Calculated properties

formula & space group & system & functional & theoretical energy band gap [eV] & lab value \\
\hline
orthorhombic MgSnN$_2$ (magnesium tin nitride) & #33 & start: r²SCAN & GW (G₀W₀@r²SCAN) & 2.6 & MgSnN2 (alloy, Fm-3m): band gap 2.3 eV \\
hexagonal CsCl$_3$ & #194 & - & HSE06+D3 & 3.5 & - \\
HfSiO4 & I41/amd & - & DD-RSH-CAM with spin-orbit coupling & 8.9 & HfSiO4 (amorphous): band gap 6.0 eV \\
CdZnGeSiAs4 & I-4 & - & HSE & 1.1 & - \\
orthorhombic NiHfSi & #62 & - & r²SCAN & 0.0 & - \\
cubic AuGe$_4$P$_3$ & #215 & - & HSE & 0.0 & - \\
monoclinic Hf$_5$Ga$_4$O$_{16}$ & #12 & - & HSE & 5.3 & - \\
tetragonal ordered Al$_2$Ge$_{0.5}$Si$_{0.5}$Te & #82 & - & HSE & 1.6 & - \\
orthorhombic NiWLi$_2$Cs$_4$As$_4$ & #23 & - & HSE & 0.7 & - \\
tetragonal ordered Mg$_{0.25}$Hg$_{0.25}$Zn$_{0.5}$Se & #121 & - & HSE & 2.0 & - \\
monoclinic P$_4$O$_6$Se & #14 & - & HSE & 4.0 & - \\
rhombohedral Ga$_2$CdSiN$_4$ & #148 & - & r²SCAN & 2.0 & - \\